{"formula": "hcp Sc", "sg": "P63/mmc", "xc": "PET-OMat-S (machine-learned potential)", "V/N [A^3/atom]": 24.7, "measured": "volume 25.00 Å³/atom (diffraction)"}
{"formula": "AsGaInSb", "sg": "#25", "xc": "PET-OMAD-S (machine-learned potential)", "K0 [GPa]": 50}
{"formula": "NbSiC2", "sg": "P63mc", "case": "at 12 GPa", "xc": "DFT (PBE)", "density of states at the Fermi energy [states/eV per atom]": 0.432}
{"formula": "PtSTe", "sg": "#187", "xc": "optB88-vdW", "density of states N(E) averaged over approximately EF ± 0.2 eV [states/eV per atom]": 0.658}
{"formula": "C14 Fe2Ti", "xc": "rSCAN", "remark": "doubtful: it includes the strain energy of another functional's geometry", "ΔEf [eV atom⁻¹]": -0.14, "measured": "formation enthalpy -87.4 kJ/mol"}
{"formula": "Al2As3Ga4P3", "sg": "#115", "xc": "HSE06@PBE", "theoretical band gap [eV]": 1.92}
{"formula": "PZT 50/50", "sg": "#99", "xc": "rSCAN", "remark": "doubtful: it includes the strain energy of another functional's geometry", "ΔE relative to P4/mmm [meV per atom]": -50.90}
{"formula": "Ga4Se3Te3", "sg": "#5", "xc": "HSE06@PBE", "theoretical smallest direct gap [eV]": 1.172}
{"formula": "CdMg2SeTe2", "sg": "#156", "xc": "DFT (r2SCAN)", "K0 [GPa]": 42}
{"formula": "cryolite-type F6LuNa3", "xc": "DFT (PBE)", "V/N [A^3/atom]": 14.8}
{"formula": "SSeSn2", "case": "ultrathin sheet", "xc": "DFT (PBEsol)", "EA [eV]": 3.52}
{"formula": "TiNi2Al3", "sg": "P-3m1", "xc": "DFT (PBEsol)", "remark": "doubtful: it includes the strain energy of another functional's geometry", "ΔEf [eV atom⁻¹]": -0.30}